1. ThSbTe [I4/mmm]: r2SCAN+rVV10 ρ_calc 8.96 g/cm³, energy relative to competing phases 24 meV atom⁻¹, cohesive energy of the solid 5.12 eV/atom, DOS(EF) 0.38 per eV per atom
2. cubic Li3Bi [Fm-3m]: r2SCAN+rVV10 ρ_calc 5.13 g/cm³, energy relative to competing phases -72 meV atom⁻¹; vs experiment: density = 5.06 g/cm³ (Fm-3m)
3. NaInSe2 [R-3m]: r2SCAN ε∞ (r2SCAN) 6.48
4. Ba3SnN [P4/mmm]: PBE ρ_calc 5.28 g/cm³, energy relative to competing phases 45 meV atom⁻¹, cohesive energy of the solid 3.34 eV/atom, DOS(EF) 0.98 per eV per atom
5. eta-Hf3N2 [R-3m]: r2SCAN+rVV10 net magnetization 0.00 μB/atom
6. LiMnF3 [P1]: r2SCAN ΔEf -2.96 eV/atom
7. TiNi2Cu [I4/mmm]: r2SCAN net magnetization 0.00 μB/atom
8. LaCoSi [P4/nmm]: r2SCAN+rVV10 ρ_calc 6.35 g/cm³, energy relative to competing phases -67 meV atom⁻¹, cohesive energy of the solid 5.32 eV/atom, DOS(EF) 0.29 per eV per atom
9. Au2NbSe2 [Imm2]: r2SCAN ΔEf -0.42 eV/atom
10. Mn3SeS2 [Immm]: r2SCAN atomic volume 18.1 Å³/atom
11. Sr2ZnH6 [Fm-3m]: r2SCANh atomic volume 11.8 Å³/atom
12. MnFe2O4 [I-42d]: r2SCAN+U energy gain of the lowest magnetic state found (collinear or noncollinear) over the trial's own order 10.6 meV per magnetic atom, energy gain of noncollinear order at fixed geometry 12.7 meV per magnetic atom, angle between moments on the nearest non-collinearly aligned neighbours 145 deg, energy lowering from the most stable collinear to a non-collinear spin structure 10.6 meV per magnetic atom, E(lowest coplanar or collinear) − E(noncoplanar) 0.0 meV per magnetic atom, EFM − E_min (minimum over collinear and non-collinear orders) 268 meV per magnetic atom
13. TlTaO3 [Fd-3m]: HSE06 atomic volume 15.2 Å³/atom
14. Tl3InCl6 [R-3]: HSEsol atomic volume 31.2 Å³/atom
15. CeRu3Si2 [P6/mmm]: PBE net magnetization 0.00 μB/atom
16. Ga(IO3)3 [P63]: r2SCAN+rVV10 ΔEf -0.65 eV/atom
17. double perovskite Sr2MgWO6 [I4/m]: HSE06 theoretical bandgap 4.56 eV; vs experiment: optical gap = 3.6 eV (at room temperature, from the onset of optical absorption)
18. wurtzite BAs [P63mc]: HSE06 theoretical minimum direct band gap 2.98 eV; vs experiment: BAs (F-43m): smallest direct gap = 4.12 eV (298 K, ellipsometry)
19. K2HfO3 [C2/m]: r2SCAN atomic volume 15.2 Å³/atom
20. In2GeP2 [Imm2]: r2SCAN ρ_calc 4.81 g/cm³, energy relative to competing phases 41 meV atom⁻¹, cohesive energy of the solid 3.35 eV/atom
21. ordered Cs0.5Rb0.5FeTe2 [Cm]: r2SCAN+rVV10 maximum on-site magnetic moment 3.32 μB, volume magnetization μ0M 0.00 T, E(lowest non-FM order) − E(FM) -375 meV per magnetic atom
22. BaNi2Si4 [I4/mmm]: PBE net magnetization 0.00 μB/atom
23. double perovskite La2NiTiO6: r2SCAN ΔEf -3.21 eV/atom
24. ordered Zr0.5Ti0.5NiSi [Pmn21]: PBE ΔEf -0.87 eV/atom